DFT results

We ran PBEsol+DMFT on a neutral Se-on-Te antisite in CuMnSeTe in Cm (32-atom cell) and found that its largest persistent d-electron local moment in the paramagnet is 4.339 μB and its largest instantaneous d-shell magnetic moment is 4.399 μB.
We ran SevenNet-l3i5 (machine-learned potential) on tetragonal Co4 Ti5 W1 in P4/mmm, No. 123 and found that its bulk modulus is 166 GPa.
We ran HSE06+D3(BJ) on monoclinic Bi1 Se4 Te1 in P2/m, No. 10 (remark: doubtful: it includes the strain energy of another functional's geometry) and found that its E_f is -0.03 eV/atom.
We ran rev-vdW-DF2 on a (10-10)-oriented trigonal Ag2 Al1 Y3 surface in P-3m1, No. 164 (17.5 Å thin film) (remark: doubtful: it includes the strain energy of another functional's geometry) and found that its surface energy γ is 1.25 J/m^2.
We ran HSE12 on Ir3RhAl4 in I4/mmm and found that its electronic density of states near the Fermi level (within about 0.4 eV) is 0.206 states/eV per atom.
We ran LDA on monoclinic Al2 In3 P5 in C2/m, No. 12 and found that its electronic density of states near the Fermi level (within about 0.4 eV) is 0.443 states/eV per atom.
When a (100)-oriented tetragonal Au1 Pd1 Si2 Sr1 surface in I-4m2, No. 119 (6.5 Å thin film) is calculated with HSE (remark: doubtful: it includes the strain energy of another functional's geometry), the surface energy γ is 1.00 J/m^2.
When a (110)-oriented tetragonal Ni3 Ti5 surface in P4/mmm, No. 123 (8.4 Å thin film) is calculated with GGA-PBEsol, the surface energy γ is 2.04 J/m^2.
We ran r2SCAN+rVV10 on an isolated sheet of monoclinic Ga4 S1 Se3 in C2/m, No. 12 (3L) and found that its direction-averaged hole mass m_h (harmonic mean) is 5.382 m_e.
We ran BLYP on hexagonal Rh3 W1 in P6₃/mmc, No. 194 and found that its electronic density of states near the Fermi level (within about 0.4 eV) is 0.729 states/eV per atom.
When the (010) surface of MgCdSSe in Pm (14.6 Å film) is calculated with r²SCAN, the E_vac − E_CBM is 3.83 eV.
When an isolated sheet of hexagonal iron germanium telluride in P6₃/mmc, No. 194 (thickness 1 layer) is calculated with HSE06+D3(BJ), the electronic density of states near the Fermi level (within about 0.2 eV) is 0.241 states/eV per atom, the electron spin polarization in an energy window around E_F is -1.59 % and the maximum spin magnetic moment on a single atom is 3.175 μB.
When a neutral Ni-on-Mg antisite in cubic Mg1 Ni4 Pr1 in F-43m, No. 216 (simulation box of 24 atoms) is calculated with GGA-PBEsol, the average outward relaxation of the first-neighbor shell around the defect is -0.032 angstrom and the maximum host-atom displacement Δr_max is 0.148 angstrom.
We ran HSEsol+SOC on a (001)-oriented orthorhombic Ba2 S3 Sr1 surface in Immm, No. 71 (13.2 Å thin film) (remark: doubtful: it includes the strain energy of another functional's geometry) and found that its surface energy γ is 0.71 J/m^2.
We ran PET-OMat-S (machine-learned potential) on a (010)-oriented orthorhombic strontium tungsten oxide surface in Cmc2₁, No. 36 (14.5 Å thin film) and found that its surface energy γ is 0.33 J/m^2.
We ran GGA-PBEsol on In-site Te in CuAu-type copper indium disulfide (1-in-8 replacement) and found that its substitutional energy is 2.87 eV.
When a (010)-oriented diboron trioxide-II surface (9.2 Å thin film) is calculated with HISS, the calculated minimum direct energy gap is 9.592 eV.
When trigonal Pt3 S4 Se4 Sn1 in P-3m1, No. 164 is calculated with rVV10, the G_H is 27.65 GPa, the Young's modulus E in the Hill approximation is 69.78 GPa, the C11 is 155.8 GPa and the C12 is 47.52 GPa.
When a (010)-oriented monoclinic Cs2 Hg2 Sn1 Te4 surface in C2/m, No. 12 (9.4 Å thin film) is calculated with HISS+SOC, the calculated energy band gap is 1.41 eV.
When tetragonal Au1 Hf1 Nb1 in P4/nmm, No. 129 is calculated with MS0 (remark: doubtful: it includes the strain energy of another functional's geometry), the E_f is -0.44 eV/atom.
When cubic palladium disulfide is calculated with TPSS (remark: doubtful: it includes the strain energy of another functional's geometry), the E_f is -0.13 eV/atom. Experimentally, PdS2 (Pbca) has a formation enthalpy of -81 kJ/mol (298 K, thermochemical tables).
When orthorhombic Co2 Ge3 Rh1 Sc3 in Amm2, No. 38 is calculated with HISS, the electronic density of states near the Fermi level (within about 0.2 eV) is 0.216 states/eV per atom.
When hexagonal Co1 Ta1 in P6₃/mmc, No. 194 is calculated with r²SCAN, the electronic density of states near the Fermi level (within about 0.4 eV) is 1.105 states/eV per atom.
We ran PET-OMat-S (machine-learned potential) on a (010)-oriented orthorhombic Ge1 Mn1 Zr1 surface in Pnma, No. 62 (7.4 Å thin film) and found that its surface energy γ is 1.91 J/m^2.
When the (100) surface of LaCo2P2 in P4/nmm (6.0 Å film) is calculated with r²SCAN (remark: doubtful), the work function is 3.68 eV.
We ran MACE-MPA-0 (machine-learned potential) on B-site C in trigonal B1 Mg2 in P-3m1, No. 164 (1-in-18 replacement) and found that its substitutional energy is 0.69 eV.
We ran HSE on monoclinic Cd5 S2 Se2 Te1 in Cm, No. 8 and found that its separation of the closest pair of atoms is 2.557 angstrom.
We ran r²SCAN on a neutral Ti-on-Si antisite (next to 2 Ir and 7 Ti) in orthorhombic Ir2 Si3 Ti3 in Cmcm, No. 63 (48-atom supercell, referenced to the pure elements) and found that its defect formation enthalpy ΔH_f is 2.04 eV.
We ran r2SCAN+SOC on a neutral Al-on-Zr antisite in tetragonal Al8 Ni1 Zr2 in P4/mmm, No. 123 (simulation box of 33 atoms) and found that its electronic density of states near the Fermi level (within about 0.4 eV) is 0.334 states/eV per atom.
When In-site Pt in chalcopyrite silver indium ditelluride (1-in-8 replacement) is calculated with r²SCAN, the substitutional energy is 1.86 eV.
We ran r²SCAN on Li substituting for Bi (site 1 of 2) in rhombohedral BaBiO3 in R-3 (1 in 6) and found that its lattice parameter a is 6.050 angstrom, its unit cell dimension c is 14.87 angstrom, its mean dopant-site bond length (CN = 6) is 2.211 angstrom and its ΔV_atom/V_atom is -5.245 %.
We ran HSE on tetragonal Ag2 As1 Na1 O4 in I-42m, No. 121 and found that its calculated minimum direct energy gap is 2.319 eV.